Computed values

CuPt<sub>5</sub>Co<sub>4</sub> (P4/mmm), biaxially strained by +1% in the (001) plane by MACE-MPA-0 (machine-learned potential) -> V/N 13.7 Å3/atom
Ga<sub>2</sub>Ru<sub>3</sub>Ti<sub>5</sub> (P3m1) by r²SCAN -> ρ<sub>calc</sub> 7.282 g/cm3, nearest-neighbor distance averaged over all atoms 2.629 Å, length of lattice vector a 2.936 Å, c lattice constant 20.83 Å, mean Ru-site bond distance (CN = 12) 2.770 Å
Nb<sub>7</sub>Ge (I4/mmm), -1.5% strain applied along the [110] axis by r²SCAN -> average lateral strain 0.624 %
MoPt2 (Immm), +2% biaxial strain in the (010) plane by HSE06 -> V/N 15.2 Å3/atom; vs experiment: unstrained MoPt2 (Immm): volume = 15.06 Å³/atom (diffraction)
Cs6TaNbTe8 (P-43m) by GGA-PBEsol -> V/N 46.3 Å3/atom
Co<sub>10</sub>TaNb (P312), under 1.5 GPa pressure by r²SCAN -> calculated E<sub>g</sub> 0.00 eV
TeAsI (P3m1) by rev-vdW-DF2 -> V/N 31.8 Å3/atom
CoMo<sub>2</sub> (I4/mcm), -1.5% strain applied along the [110] axis by BLYP -> DOS within ~0.2 eV of E<sub>F</sub> 1.120 states/eV per atom